{"formula": "Rh2 Sn1 V1", "sg": "I4/mmm", "xc": "PET-OMat (a learned potential that was trained on PBE), at its own relaxed structure and not DFT's", "ΔEf [eV/atom]": -0.4}
{"formula": "B4 Cr3", "sg": "Immm", "xc": "rev-vdW-DF2", "ΔEf [eV/atom]": -0.5, "lab value": "formation enthalpy -281.2 kJ/mol, or -0.4163 eV/atom (orthorhombic, 298 K)"}
{"formula": "monoclinic GaTe", "sg": "C2/m", "xc": "PBEsol", "ΔEf [eV/atom]": -0.3, "lab value": "formation enthalpy -78.8 kJ/mol, or -0.40835 eV/atom (298 K, calorimetry)"}
{"formula": "Sr2CdGe2OS6", "sg": "P-421m", "xc": "PBE", "ΔEf [eV/atom]": -1.2}
{"formula": "TbScO3", "sg": "Pnma", "xc": "BLYP", "ΔEf [eV/atom]": -3.7}
{"formula": "orthorhombic LaScO3", "xc": "HSE06", "ΔEf [eV/atom]": -3.7}
{"formula": "O3 Sm2", "sg": "C2/m", "xc": "revTPSS", "ΔEf [eV/atom]": -3.4, "lab value": "formation enthalpy -437.9 kcal/mol (monoclinic, 298 K)"}
{"formula": "β-NbPt3", "xc": "B3LYP", "ΔEf [eV/atom]": -0.8}
{"formula": "Ga2 Ge1 Na2 S6", "sg": "Fdd2", "xc": "HSE06", "ΔEf [eV/atom]": -0.9}
{"formula": "Hf2SnC MAX phase", "xc": "r2SCANh", "ΔEf [eV/atom]": -0.8}
{"formula": "YNiGe3", "sg": "Cmmm", "xc": "revPBE", "ΔEf [eV/atom]": -0.6}
{"formula": "cubic BaZrO3", "xc": "rev-vdW-DF2", "ΔEf [eV/atom]": -3.5, "lab value": "formation enthalpy -1779 kJ/mol, or -3.688 eV/atom (cubic perovskite, powder, 298.15 K, bomb calorimetry)"}
{"formula": "argyrodite-type Ag7AsS6", "xc": "r2SCAN", "ΔEf [eV/atom]": -0.2, "lab value": "formation enthalpy -201 kJ/mol, or -0.149 eV per atom (by electromotive force measurements)"}
{"formula": "cadmium ferrite (CdFe2O4)", "xc": "revTPSS", "ΔEf [eV/atom]": -1.1, "lab value": "formation enthalpy -1065 kJ/mol (298 K)"}
{"formula": "CaAl2Si2O7(OH)2·H2O", "sg": "Cmcm", "xc": "HSEsol", "ΔEf [eV/atom]": -2.6, "lab value": "formation enthalpy -4846.4 kJ/mol for CaAl2Si2O7(OH)2(H2O) (lawsonite, 298.15 K)"}
{"formula": "langbeinite-type Tl2Cd2(SO4)3", "xc": "revPBE", "ΔEf [eV/atom]": -1.2}
{"formula": "CuSO4", "sg": "Pnma", "xc": "PET-OMat (a learned potential that was trained on PBE), at its own relaxed structure and not DFT's", "ΔEf [eV/atom]": -1.0, "lab value": "formation enthalpy -771.4 kJ/mol, or -1.333 eV/atom (chalcocyanite, 298.15 K)"}
{"formula": "alpha-K2Hg3Sn2S8", "xc": "r2SCAN0", "ΔEf [eV/atom]": -0.7}
{"formula": "F6 Gd1 K3", "sg": "P21/c", "xc": "HSE06+D3", "ΔEf [eV/atom]": -3.5}
{"formula": "osbornite (TiN)", "xc": "optB86b-vdW", "ΔEf [eV/atom]": -2.0, "lab value": "formation enthalpy -336 kJ/mol, or -1.74 eV/atom (NaCl type, 298 K)"}
{"formula": "wüstite (FeO)", "xc": "LDA", "ΔEf [eV/atom]": -1.0, "lab value": "formation enthalpy -272 kJ/mol (wüstite, 298.15 K, actual composition about Fe0.95O)"}
{"formula": "LaAu2Ge2", "sg": "I4/mmm", "xc": "optB86b-vdW", "ΔEf [eV/atom]": -0.6}
{"formula": "BaFeSi4O10", "sg": "P4/ncc", "xc": "r2SCAN+U", "ΔEf [eV/atom]": -3.0}
{"formula": "Cs1 I1 O3", "sg": "R3m", "xc": "r2SCAN+rVV10", "ΔEf [eV/atom]": -1.1, "lab value": "Cs1 I1 O3 (phase not stated): formation enthalpy -526.3 kJ/mol (298 K)"}
{"formula": "Hg3 Te4 Tl2", "sg": "C2/c", "xc": "PBE", "ΔEf [eV/atom]": -0.2}
{"formula": "NaCl-type LaN", "xc": "vdW-DF3-opt2", "ΔEf [eV/atom]": -1.5, "lab value": "formation enthalpy -72 kcal/mol, or -1.56 eV/atom (NaCl type)"}
{"formula": "CaFe2O4-type SrIn2O4", "xc": "rVV10", "ΔEf [eV/atom]": -2.1}
{"formula": "Pb2V2O5(SeO3)2", "sg": "P-1", "xc": "rev-vdW-DF2", "ΔEf [eV/atom]": -1.7}
{"formula": "O4 Si1 Zn2", "sg": "R-3", "xc": "r2SCAN+D4", "ΔEf [eV/atom]": -2.3, "lab value": "formation enthalpy -1636.7 kJ/mol (298 K)"}
{"formula": "Cs2 Cu1 Nb1 Se4", "sg": "Fddd", "xc": "revPBE+D3", "ΔEf [eV/atom]": -0.8}
{"formula": "Gd5 Si3", "sg": "P63/mcm", "xc": "rVV10", "ΔEf [eV/atom]": -0.6}
{"formula": "Ba1 O9 Te4", "sg": "C2/c", "xc": "r2SCAN+rVV10", "ΔEf [eV/atom]": -1.5}